AFQMC predicts that KH2N (space group Cm) has a cohesive energy of the solid of 2.994 eV per atom.

LDA predicts that MoRuW (space group #129) has a cell volume per atom of 15 Å³ per atom.

PET-MAD-S 1.6 (machine-learned potential) gives AsSc2Te (space group #166) a cell volume per atom of 23 Å³ per atom.

Measurements on Na3As (P63/mmc) find a volume of 25.17 Å³/atom (diffraction). WC predicts that sodium arsenide (Na3As) (space group #221) has a cell volume per atom of 44 Å³ per atom.

HISS predicts that ordered Ga0.5Al0.5As (space group #8) has a cell volume per atom of 23 Å³ per atom.

MACE-MPA-0 (machine-learned potential) predicts that Cd4SSe3Te2Zn2 (space group #5) has a polycrystalline shear wave velocity of 1.736 km s⁻¹ and a Debye temperature from elastic wave velocities of 188.1 K.

HISS+SOC predicts that OTeZr (space group #129) has a calculated minimum direct energy gap of 1.631 eV.

HSE06+D3 predicts that Br2Se2Zr (space group #12) ((001) in-plane biaxial strain of -3.6%) (remark: without LO-TO splitting) has a highest Γ-point phonon frequency of 339 cm^-1.

HSE06 predicts that NiPt3Co4 (space group C222) (remark: doubtful: the cell isn't fully relaxed) has a calculated bandgap energy of 0.0 eV.

PET-OMat-S (machine-learned potential) predicts that Sc3NiGa3Si2 (space group P-62m) (remark: without LO-TO splitting) has a highest Γ-point phonon frequency of 322 cm^-1.

PBEsol predicts that AuCu2Zn (space group #139) has a formation energy from the elements of -0.1 eV per atom.

PBEsol gives ordered Cd0.75Mg0.25O (space group #47) (lattice parameters set to Ca3MgO4 values) an average DOS within approximately ±0.2 eV of the Fermi level of 0.097 states/eV per atom.